Simulation summary

1. TlTe2 [#12]: WC volume per atom 33.1 Å³/atom
2. ZnMg4SSe4 [#1], -3% uniaxial deformation along [001]: PET-MAD-S 1.6+D3(BJ) (machine-learned potential) volume per atom 24.2 Å³/atom
3. NiPt4Co5 [#47]: LDA volume per atom 12.1 Å³/atom
4. Ti2AlC MAX phase [P63/mmc]: HSE06 volume per atom 13.7 Å³/atom
5. B4P2AsSb [#156]: PET-OMat-S (machine-learned potential) volume per atom 13.9 Å³/atom
6. CBrN [#59], under an applied pressure of 1.5 GPa: rVV10 volume per atom 19.2 Å³/atom
7. MgMnMo2O8 [P2]: SevenNet-l3i5 (machine-learned potential) volume per atom 11.7 Å³/atom
8. Ni2Ti2SiGe [#11], under an applied pressure of 12 GPa: r2SCAN volume per atom 12.6 Å³/atom
9. laitakarite (Bi4Se3), +1.2% uniaxial deformation along [0001]: GFN1-xTB (tight binding) volume per atom 27.5 Å³/atom [experiment: unstrained Bi4Se3 (R-3m): volume 30.08 Å³/atom (diffraction)]
10. TiSrO3 [#167]: PET-OMat-S (machine-learned potential) volume per atom 12.2 Å³/atom [experiment: TiSrO3 (Pm-3m): volume 11.91 Å³/atom (diffraction)]
11. Pt2ZnGe2 [P-3m1]: PET-MAD-S 1.6 (machine-learned potential) (remark: doubtful: it relaxed to a cell whose proportions differ from the given one's by over 8%) volume per atom 16.9 Å³/atom
12. Ge3SiC [#8]: SevenNet-l3i5 (machine-learned potential) volume per atom 17.8 Å³/atom
13. TeS [P1], at 1.5 GPa: PET-OMAD-S (machine-learned potential) volume per atom 24.7 Å³/atom
14. Pt3ZrSr2Sb4 [#115]: TM volume per atom 23.8 Å³/atom
15. PuRh3 [Pm-3m], +2% biaxial strain in the (110) plane: rVV10 volume per atom 16.8 Å³/atom [experiment: unstrained PuRh3 (Pm-3m): volume 16.11 Å³/atom (diffraction)]
16. Ta2Si [#140], +0.8% uniaxial deformation along [100]: PBEsol volume per atom 15.9 Å³/atom
17. kagome FeGe: PBEsol volume per atom 13.8 Å³/atom [experiment: FeGe (P213): volume 12.89 Å³/atom (diffraction)]
18. Mg2GeSe4 [#227], (001) biaxial strain, ε = -0.75%: HSE06 volume per atom 22.7 Å³/atom
19. Ag8Ge [#139]: HSE12 volume per atom 17.7 Å³/atom
20. PtPd2Au [P4/mmm], +3% biaxial strain in the (001) plane: HSE12s+SOC volume per atom 15.7 Å³/atom
21. Cr3V3Sb2 [#155], under an applied pressure of 20 GPa: PBEsol volume per atom 12.7 Å³/atom
22. Ag2W2NbTi3 [#25], under an applied pressure of 3 GPa: MACE-MPA-0 (machine-learned potential) volume per atom 16.6 Å³/atom
23. Hg3S2Se [#160]: r²SCAN+SOC volume per atom 26.9 Å³/atom
24. C7H7NO2S4 [#14], under an applied pressure of 1 GPa: HSE06+D3 volume per atom 11.5 Å³/atom [experiment: C7H7NO2S4 (P21/c) at ambient pressure: volume 11.97 Å³/atom (100 K, diffraction)]